According to PET-MAD-S 1.6 (machine-learned potential), In2AlPAs2 (Imm2, #44) (remark: without LO-TO splitting) has a highest zone-center phonon frequency of 377 cm-1. At the PBEsol level, NiO (nickel oxide) (P42/mmc, #131) (-1% uniaxial strain parallel to [100]) (remark: without LO-TO splitting) shows a highest zone-center phonon frequency of 672 cm-1. In the lab, unstrained NiO (R-3m) shows a highest zone-centre phonon of 398.6 cm⁻¹ (295 K, infrared reflectivity). According to SevenNet-l3i5 (machine-learned potential), ordered Pb3Hg0.5Zn0.5Te4 (P2/m, #10) (remark: without LO-TO splitting) has a highest zone-center phonon frequency of 238 cm-1. At the PBE level, ordered Ge0.75Si0.25 (P2/m, #10) (remark: without LO-TO splitting) shows a highest zone-center phonon frequency of 438 cm-1. According to MACE-MPA-0 (machine-learned potential), CsCa4AsO3 (P-6m2) (remark: without LO-TO splitting) has a highest zone-center phonon frequency of 480 cm-1. At the MACE-MPA-0+D3(BJ) (machine-learned potential) level, PbBi2TiO6 (R3, #146) (remark: without LO-TO splitting) shows a highest zone-center phonon frequency of 574 cm-1. At the PET-OMAD-S (machine-learned potential) level, ordered HgS0.5Se0.5 (R-3m, #166) (remark: without LO-TO splitting) shows a highest zone-center phonon frequency of 201 cm-1. At the PBE level, TiSiC2 (P3m1, #156) (-2% isotropic strain within the (0001) plane) (remark: without LO-TO splitting) shows a highest zone-center phonon frequency of 731 cm-1. At the PBE level, MnCoNiSi (F-43m, #216) (remark: without LO-TO splitting) shows a highest zone-center phonon frequency of 288 cm-1. According to PET-OMAD-S (machine-learned potential), MgO (magnesium oxide) (P42/mnm, #136) (remark: without LO-TO splitting) has a highest zone-center phonon frequency of 591 cm-1. Measurements on MgO (rocksalt, Fm-3m) find a highest zone-centre phonon of 401 cm⁻¹ (powder, IR absorption). According to MACE-MPA-0 (machine-learned potential), ScNbO4 (scandium niobate) (Cmmm, #65) (+0.75% uniaxial strain parallel to [100]) (remark: without LO-TO splitting) has a highest zone-center phonon frequency of 734 cm-1. According to PET-OMat-S (machine-learned potential), HfVMo2 (P2/m) (remark: without LO-TO splitting) has a highest zone-center phonon frequency of 257 cm-1. According to PET-OMat-S (machine-learned potential), NaBiS2 (R-3m) (remark: without LO-TO splitting) has a highest zone-center phonon frequency of 252 cm-1. According to PET-MAD-S 1.6 (machine-learned potential), As3GaN4 (P3m1, #156) (remark: without LO-TO splitting) has a highest zone-center phonon frequency of 872 cm-1. At the PET-OMAD-S+D3(BJ) (machine-learned potential) level, ZrSi5C6 (P31m, #157) (remark: without LO-TO splitting) shows a highest zone-center phonon frequency of 911 cm-1. According to PBEsol, SiSn (Fmmm) (remark: without LO-TO splitting) has a highest zone-center phonon frequency of 417 cm-1. At the CHGNet 0.3.0 (machine-learned potential) level, In2AlAs2Sb (Imm2, #44) (+1% uniaxial strain parallel to [001]) (remark: without LO-TO splitting) shows a highest zone-center phonon frequency of 251 cm-1. At the PBEsol level, SrClI (F-43m, #216) (remark: without LO-TO splitting) shows a highest zone-center phonon frequency of 121 cm-1. According to PBE, Mg2PI (P3m1, #156) (keeping the Mg2PBr lattice) (remark: without LO-TO splitting) has a highest zone-center phonon frequency of 342 cm-1. At the PET-OMat-S (machine-learned potential) level, K2IrMoO6 (P4/mmm, #123) (remark: without LO-TO splitting) shows a highest zone-center phonon frequency of 732 cm-1. At the MACE-MPA-0 (machine-learned potential) level, HoIr2Sn2 (I4/mmm, #139) (remark: without LO-TO splitting) shows a highest zone-center phonon frequency of 239 cm-1. At the rev-vdW-DF2 level, BAs (boron arsenide) (P63/mmc, #194) (remark: without LO-TO splitting) shows a highest zone-center phonon frequency of 817 cm-1. When BAs (zinc blende, F-43m) is measured, the highest zone-centre phonon is 697.7 cm⁻¹ (single crystal, Raman spectroscopy). According to PBEsol, D019 Ti3Ga (P63/mmc, #194) (remark: without LO-TO splitting) has a highest zone-center phonon frequency of 290 cm-1. According to PBEsol, BaSc2ZrO6 (P4/mmm) (remark: without LO-TO splitting) has a highest zone-center phonon frequency of 824 cm-1.